## Lu2ZrO5, (001) film, about 11 Å thick (on the ordered crystal's own axes), with Y for the outermost Lu
DFT (r2SCAN) results
ionization energy: 4.4 eV

## AgBi3O4Br2 (space group Amm2), Sn substituting for Bi (site 2 of 3), 1 in 9
r²SCAN+rVV10 results
substitution energy: 0.5 eV

## tetragonal Cu2HgS4Sn (space group I-42m), Ge dopant on a Hg site (Ge_Hg), 1-in-4 replacement
HISS results
calculated widest gap near the Fermi level: 0.896 eV
calculated gap between filled and empty levels: 0.896 eV
measured: undoped Cu2HgS4Sn (I-42m): band gap 0.9 eV (powder, diffuse reflectance)

## diamond cubic Sn, Mg substitutional (Mg_Sn), 1-in-32 replacement
optB88-vdW results
remark: doubtful
density of states within about 0.4 eV of the Fermi level: 0.298 states/eV per atom

## CaZnAsCl (space group R-3m)
HSEsol results
calculated smallest direct gap: 1.717 eV
hole mass (harmonic mean over directions): 0.318 m_e

## monoclinic Co3Fe5Pd2 (space group C2/m)
MACE-MPA-0 (machine-learned potential) results
elastic Debye temperature: 328.3 K

## trigonal Ga8SSe6Te (space group P3m1), neutral vacancy on the Ga sublattice (V_Ga) (site 2 of 8), 48-atom cell, chemical potentials of the pure elements
MACE-MPA-0+D3(BJ) (machine-learned potential) results
formation energy: 2.1 eV

## tetragonal MgPt2Zr2 (space group P4/mbm), neutral interstitial H atom (H_i), 30-site supercell
DFT (PBEsol) results
density of states within about 0.4 eV of the Fermi level: 0.613 states/eV per atom

## (11-20) rhombohedral Al2AsIn3N4 surface (space group R3m), thickness t = 5.3 Å
r²SCAN+SOC results
remark: doubtful: it includes the strain energy of another functional's geometry
surface energy: 1.1 J/m²

## CaGa2Ni2, (100)-cut slab, thickness ≈ 8 Å, Eu substituted for the outermost Ca
hybrid DFT (HSE06) results
spin polarisation near the Fermi level: -4.16 %
largest spin moment on one atom: 6.946 μB

## monoclinic CuNaPRb (space group P2_1/m), neutral Rb antisite on the Na site (Rb_Na), 32-atom cell, chemical potentials of the pure elements
DFT (PBEsol) results
formation energy: 0.3 eV

## cubic Ag3Cd (space group Pm-3m)
DFT (LDA) results
calculated band gap: 0.0 eV